Simulation summary

CHGNet 0.3.0 (machine-learned potential) gives PbFCl-type NdSF a volume of 18 Å³/atom. As measured, NdSF (P4/nmm) has a volume of 17.76 Å³/atom (diffraction).
MACE-MPA-0 (machine-learned potential) gives Co6Ga5Al (space group #65) a bulk modulus of 180 GPa.
PBEsol gives Ni3PtAg5 (space group #44) (ferromagnetic (100) sheets with alternating magnetization) (remark: doubtful: a label or description may not fit the structure that was computed) a lattice constant a of 3.833 Å, a lattice constant b of 8.243 Å, a lattice constant c of 8.218 Å, a density of 11.65 g/cm³ and a mean distance to the nearest neighbour of 2.577 Å.
r2SCAN predicts that Zr2OF5 (space group #44) (lattice parameters set to Ti2OF5 values) has a reflectance at 589 nm of 0.896 %, a refractive index at 589 nm of 1.186, an extinction coefficient at 589 nm of 0.091, a refractive index at 193 nm of 2.175 and an extinction coefficient at 193 nm of 0.407.
r2SCAN+D3(BJ) gives Ta3MoSe8 (space group #44) (uniaxial strain ∥ [100]: -0.5%) a lattice constant a of 3.400 Å, a lattice constant b of 25.84 Å, a lattice constant c of 5.937 Å, a density of 8.091 g/cm³, a mean distance to the nearest neighbour of 2.569 Å and a shortest distance from Mo to its first shell of neighbours of 2.549 Å.
LDA predicts that TaCr2CN2 (space group P3m1) has a density of states within about 0.2 eV of the Fermi level of 0.361 states/eV per atom.
LDA gives Fe2ZrGe2 (space group #139) (lattice parameters set to Fe2ZrSi2 values) a density of states within about 0.2 eV of the Fermi level of 0.797 states/eV per atom.
r2SCAN predicts that Fe3Pd3Mn2 (space group #47) (under biaxial strain of +0.8% in the (001) plane) (remark: not the ground state) has a net magnetic moment of 2.3 μB/atom.
GFN1-xTB (tight binding) gives MgCuAgI4 (space group #40) a mean electron effective mass of 0.43 m_e.
PBEsol gives MoAs2 (space group #36) (at p = 12 GPa) a volume of 16 Å³/atom. In experiments on MoAs2 (C2) at ambient pressure, the volume is 16.77 Å³/atom (diffraction).
HSE12s predicts that SrRu2Ga5 (space group #71) (lattice parameters set to SrCo2Ga5 values) has a calculated band gap of 0.0 eV.
GLLB-SC predicts that ZrMo2S8 (space group #164) has a mean electron effective mass of 0.73 m_e.
PBEsol+SOC gives VRu3 (space group Pm-3m) a formation energy of -0.1 eV/atom.
PBEsol predicts that BaNiO3 (space group #186) ((10-10)-plane biaxial strain: +2%, cell clamped out of plane) (remark: doubtful) has a mean electron effective mass of 1.62 m_e.
r2SCAN+SOC gives Y3Cu4Al2 (space group C2/m) a calculated band gap of 0.0 eV.
PBEsol predicts that Pd2Co3In2 (space group C2/m) has a density of 10.23 g/cm³, a mean distance to the nearest neighbour of 2.529 Å, a lattice constant a of 8.608 Å, a lattice constant b of 4.080 Å, a lattice constant c of 5.735 Å and a β of the conventional cell of 93.45 °.
r2SCAN gives Sr2Ca2Bi2Se (space group #139) (at p = 2 GPa) a lattice constant a of 5.272 Å, a lattice constant c of 17.22 Å, a density of 5.219 g/cm³, a mean distance to the nearest neighbour of 2.948 Å, a shortest distance from Sr to its first shell of neighbours of 3.056 Å and a longest distance from Sr to its first shell of neighbours of 3.307 Å.
PET-MAD-S 1.6 (machine-learned potential) predicts that In4AlP2Sb3 (space group #44) has a formation energy of -0.3 eV/atom.
LDA gives Ga2Al4AsP5 (space group #156) a calculated band gap of 1.3 eV.
r2SCAN+D3(BJ) predicts that In3GaTe2Se2 (space group #160) (under biaxial strain of +2.4% in the (0001) plane) has an energy relative to the unstrained cell of 7.993 meV/atom and a mean in-plane stress, positive in tension of 1.688 GPa.
PET-OMat-S (machine-learned potential) gives Mo2W2PdPt7 (space group #25) (under biaxial strain of -1.5% in the (001) plane) a volume of 15 Å³/atom.
PBEsol+DMFT gives L10 CoPt (space group P4/mmm) (-0.5% uniaxial strain along [001]) a largest lasting moment of a d shell in the paramagnet of 1.222 μB, a largest instantaneous moment of a d shell of 1.780 μB and a mass enhancement of the quasiparticles of 2.747.
PBEsol gives Mo3IrPtAl3 (space group P3) (P3 order with 50% unlike pairs) a volume of 15 Å³/atom.
PBEsol gives CoPt3Ni2Si3 (space group #44) (uniaxial strain ∥ [001]: +0.5%) a calculated band gap of 0.0 eV.